Computed values

Crystal & Space group & Case & measured & Method & Remark & Result \\
\hline
Ir$_2$SnSb$_4$Te(110) slab & Pnnm, orthorhombic & - & - & r²SCAN & may be polar & surface formation energy 1.06 J/m^2 \\
Ba4Ca2NdAgHf8O24 & Pmm2 & - & - & HSE06 & 4f levels left out & calculated electronic band gap 4.43 eV \\
MgMnS2 & Pmn21 & - & - & HSE06, on the structure from r2SCAN+rVV10 & - & ion-clamped dielectric constant 4.22 \\
Tl$_4$WO$_5$ & I4, tetragonal & - & - & r2SCAN+rVV10 & - & bulk modulus B 51 GPa \\
GaB4N5 & P3 & - & - & r²SCAN & - & mass density 4.41 g/cm³; formation energy ΔE$_{cp}$ relative to the most competing phases 210 meV/atom; E$_{coh}$ 6.18 eV atom⁻¹ \\
ScAl$_3$N$_3$ & P3m1, trigonal & - & - & r²SCAN & - & formation enthalpy -1.44 eV atom⁻¹ \\
RaAl$_{12}$O$_{19}$ & P6$_3$mc, hexagonal & - & - & r²SCAN & - & bulk modulus B 205 GPa \\
NiMn5N5 & P4/nmm & - & - & r²SCAN & - & mass density 6.47 g/cm³; formation energy ΔE$_{cp}$ relative to the most competing phases 33 meV/atom; E$_{coh}$ 4.57 eV atom⁻¹; DOS at E$_F$ 0.37 per eV per atom \\
Zr5RuSb3 & P63/mcm & (21-30) surface & - & r²SCAN & - & surface formation energy 1.15 J/m^2 \\
LiPd$_2$Ga & P6$_3$/mmc, hexagonal & - & - & r²SCAN & - & bulk modulus B 95 GPa \\
Er$_{11}$Ga$_2$Si$_{10}$ & Immm, orthorhombic & - & - & r2SCAN+rVV10, from the Fermi surface & - & ⟨ħω_p⟩ 3.31 eV \\
Ti$_2$BS & R-3m, rhombohedral & - & - & PBEsol & - & calculated electronic band gap 0.00 eV \\
Li₃MgNO₄U & Cm & - & - & HSE06 & - & calculated electronic band gap 3.14 eV \\
AlGePN$_4$ & I2$_1$2$_1$2$_1$, orthorhombic & temperature: 300 & - & Boltzmann equation in r2SCAN & - & average lattice thermal conductivity at 300 K (r2SCAN) 72.1 W/m-K; lowest directional κ$_L$ at 300 K (r2SCAN, phonon BTE) 64.38 W/m-K; ratio of κ$_L$ in the most conductive direction to that in the least conductive at 300 K (Boltzmann transport, r²SCAN) 1.19; average phonon broadening relative to mode frequency at 300 K from the BTE with the r2SCAN functional 0.29 %; ratio of coherence conductivity κ$_c$ to total lattice thermal conductivity κ$_L$ at 300 K (BTE with the r2SCAN functional) 0.25 % \\
K$_2$RuOsO$_6$ & R3, rhombohedral & - & - & r2SCAN+rVV10 & - & bulk modulus B 88 GPa \\
magnesium polonide (MgPo) & P6$_3$mc, hexagonal & - & - & r2SCAN+rVV10 & - & r2SCAN-BTE κ$_l$ ∥ a at 300 K 5.32 W/m-K; b-axis κ$_l$ at T = 300 K obtained by solving the BTE with the r²SCAN functional 5.32 W/m-K; κ$_{ph}$ ∥ c (300 K, BTE, r2SCAN) 6.31 W/m-K; phonon mean free path at 50% cumulative lattice thermal conductivity at 300 K (BTE, r2SCAN) 181.9 nm; directionally averaged lattice thermal conductivity κ$_l$ at 300 K for a monoisotopic composition (Peierls–Boltzmann equation, r2SCAN) 5.65 W/m-K; r2SCAN BTE 4ph share of heat-carrying phonon scattering at T = 300 K 25.1 % \\
MoSi & P-6m2, hexagonal & - & - & r²SCAN & - & calculated electronic band gap 0.00 eV \\
Gd$_3$Ni$_2$TaO$_9$ & P2$_1$/c, monoclinic & - & - & r2SCAN+U & the magnetic order is undecided & magnetization M 0.00 μ_B/atom \\
Ir$_3$PtGe$_4$ & Pm, monoclinic & - & - & r²SCAN & - & mass density 13.98 g/cm³; formation energy ΔE$_{cp}$ relative to the most competing phases -8 meV/atom; E$_{coh}$ 5.71 eV atom⁻¹; DOS at E$_F$ 0.32 per eV per atom \\
TiTaRe2 & P3m1 & - & - & r²SCAN & - & volume 16.3 A^3/atom \\
Hf2IrCuGe2 & I-42d & - & - & HSE06 & - & volume 18.2 A^3/atom \\
AlWO$_4$ & Immm, orthorhombic & - & AlWO4 (C2/m): volume 9.78 Å³/atom (diffraction) & r²SCAN & - & volume 9.9 A^3/atom \\
ZnBiSb & P4$_1$2$_1$2, tetragonal & - & - & r²SCAN & - & volume 33.2 A^3/atom \\
WC-type hafnium monosulfide & - & - & - & r²SCAN & - & magnetization M 0.00 μ_B/atom \\
CaFe2As2 & I4/mmm & - & - & r²SCAN & - & volume 18.6 A^3/atom \\
selenium dioxide (SeO$_2$) & P6$_3$/m, hexagonal & (21-30) face & - & r2SCAN+rVV10 & may be polar & surface formation energy 0.39 J/m^2 \\
Zn$_8$(NH$_2$)$_8$ClF$_7$ & P1, triclinic & - & - & TASK & - & calculated offset of the lowest direct gap above the band gap from the TASK meta-GGA 0.00 eV \\
Hf$_2$ZrO$_3$N$_2$ & Cmcm, orthorhombic & wavelength: 248, thickness: 2000, diameter: 50, bias: 3, gap: HSE06, bands: semilocal & - & AMSET (on r2SCAN's bands) & - & electron drift mobility in the photodiode 61.7 cm²/Vs; μ$_p$ in the photodiode 45.4 cm²/Vs \\
ZrNb$_2$V$_2$O$_6$ & Cmcm, orthorhombic & - & - & r2SCAN+U & - & mass density 6.34 g/cm³ \\
CaPr$_2$Ni$_2$ & R-3m, rhombohedral & - & - & r²SCAN & - & formation enthalpy -0.18 eV atom⁻¹ \\
NaMgCdAlTe$_4$ & I-4, tetragonal & - & - & HSE06 & - & magnetization M 0.00 μ_B/atom \\
BaPbSi$_2$O$_6$(110) slab & Cmcm, orthorhombic & - & - & r²SCAN & - & surface formation energy 0.86 J/m^2 \\